Calculated properties

- Ag3TeSe (R-3m): r2SCAN+rVV10 mean atomic volume 27 Å³ per atom
- CuNiP2O7 (C2): r2SCAN+U mean atomic volume 11 Å³ per atom
- NH4B6PO10(OH)4·H2O (P-1): r2SCAN+rVV10 mean atomic volume 9 Å³ per atom [experimental value: volume = 9.69 Å³/atom (295 K, diffraction)]
- CsCdBi (P4/nmm): r2SCAN+rVV10 mean atomic volume 38 Å³ per atom
- C9H12Br2CuN4O3 (P-1): r2SCAN+rVV10 mean atomic volume 10 Å³ per atom
- NZP-type cesium zirconium phosphate: r2SCAN mean atomic volume 15 Å³ per atom [experimental value: volume = 14.69 Å³/atom (diffraction)]
- Mg2Rh5Ge (Pbam): r2SCAN mean atomic volume 14 Å³ per atom
- Mg2NbPd3 (P4/mmm): r2SCAN mean atomic volume 16 Å³ per atom
- Co2RhIrSe8 (P2/m): r2SCAN mean atomic volume 19 Å³ per atom
- ordered Zr0.5Ti0.5Nb2 (P2/m): r2SCAN mean atomic volume 19 Å³ per atom
- PuBr3F (P1): r2SCAN+rVV10 mean atomic volume 31 Å³ per atom
- Ca2Mg3Ag4 (Cmce): r2SCAN mean atomic volume 22 Å³ per atom
- La2Au3Sn (Pmm2): r2SCAN mean atomic volume 25 Å³ per atom
- CsTl2BiI6 (R3): r2SCAN+rVV10 mean atomic volume 49 Å³ per atom
- C8H17N3O4 (P21): r2SCAN+rVV10 mean atomic volume 8 Å³ per atom
- TaPd8Al2 (Immm): r2SCAN mean atomic volume 15 Å³ per atom